{"formula": "C12H10CuN12", "sg": "P-1", "xc": "PET-OMat-S+D3(BJ) (machine-learned potential)", "volume [Å³/atom]": 10.9, "experiment": "volume 10.92 Å³/atom (293 K, diffraction)"}
{"formula": "Hg3S2Se", "sg": "P-4m2, no. 115", "xc": "MACE-MPA-0 (machine-learned potential)", "bulk modulus [GPa]": 45}
{"formula": "ordered Ge1.5Si1.5C2", "sg": "R3m, no. 160", "case": "external pressure of 2 GPa", "xc": "GFN1-xTB (tight binding)", "remark": "doubtful: it relaxed to a cell whose proportions differ from the given one's by over 8%", "density of states within about 0.2 eV of the Fermi level [states/eV per atom]": 0.303}
{"formula": "PdNiBaP4", "sg": "I-4m2, no. 119", "case": "ε_[100] = -0.5%, uniaxial", "xc": "r2SCAN+rVV10", "volume [Å³/atom]": 18.5}
{"formula": "AlCo3Ti2", "sg": "P4/mmm, no. 123", "xc": "TPSS", "density of states within about 0.2 eV of the Fermi level [states/eV per atom]": 0.513, "spin polarisation near the Fermi level [%]": 73.06, "largest spin moment on one atom [μB]": 1.051}
{"formula": "ordered Y3Sc0.5Al0.5N4", "sg": "P2/m, no. 10", "xc": "DFT (PBEsol)", "volume [Å³/atom]": 13.2}
{"formula": "Ga3Zn3Cd2", "sg": "R32, no. 155", "xc": "DFT-LDA", "volume [Å³/atom]": 16.8}
{"formula": "Al4Pt3Ni3Co2", "sg": "Pm, no. 6", "case": "external pressure of 15 GPa", "xc": "r2SCAN meta-GGA", "longest distance from Pt to its first shell of neighbours [Å]": 2.751, "change in volume [%]": -6.962}